HSE06 run on Cd₂Zn₃S₄Se (100) in I4̄m2, 7.9 Å thick film finished: electron affinity (EA) = 3.56 eV
r²SCAN run on SnS (100) in I4/m, 11.1 Å thick film finished: valence band maximum below the vacuum level = 5.37 eV [experiment: SnS (Pnma): ionisation energy 4.71 eV (single crystal, (100) face, XPS valence band edge and secondary electron cutoff)]
r²SCAN run on Pt₃AgCu₈ in C2/m finished: lattice parameter a = 8.990 Å, length of lattice vector b = 5.378 Å, length of lattice vector c = 6.450 Å, mass density = 12.81 g/cm^3, average nearest-neighbour interatomic distance = 2.575 Å, β (conventional cell) = 92.99 degrees
r2SCAN+D3(BJ)-ATM run on Ca₃LaGe₂ (110) in Pmc2₁, 12.7 Å thick film finished: calculated bandgap = 0.00 eV
PBEsol run on YNi₃AuB in P3̄1m finished: electronic density of states near the Fermi level (within about 0.4 eV) = 0.452 states/eV per atom
SevenNet-l3i5+D3(BJ) (machine-learned potential) run on NbMo2ReS8 in Imm2, neutral S vacancy (site 4 of 4), 24-atom cell, from the pure elements finished: defect formation enthalpy ΔHf = 1.88 eV
PBEsol run on Ta₃Mo (110) in Fm3̄m, 6.9 Å thick film finished: specific surface energy = 2.76 J/m^2
EAM (force field) run on Pt3Ni2Al in Cmmm finished: polycrystalline shear modulus in the Voigt-Reuss-Hill approximation = 54.80 GPa, VRH Young's modulus = 150.8 GPa, Poisson's ratio (Voigt–Reuss–Hill average) = 0.376, aggregate compressional wave velocity VP = 4.279 km s⁻¹, transverse wave speed cT in a polycrystalline solid = 1.910 km s⁻¹, Debye temperature from elastic constants = 269.8 K
r²SCAN run on Au4In2Sb in R-3m, (10-11) surface, 6.2 Å film (remark: doubtful) finished: electronic density of states near the Fermi level (within about 0.2 eV) = 0.336 states/eV per atom
r2SCAN+D3(BJ) run on Cu3Au-type ZrPt₃ finished: mean atomic volume = 16.0 Å^3/atom [experiment: volume 15.88 Å³/atom (diffraction)]
HSE06 run on AgIn₂SbTe₂ in Cmc2₁ finished: formation energy per atom = -0.27 eV/atom
TM run on Pt2Se3S in P2/m (remark: doubtful: it includes the strain energy of another functional's geometry) finished: ΔE_mix vs. R3̄m PtS₂ and R3̄m PtSe₂ = 4.144 meV per atom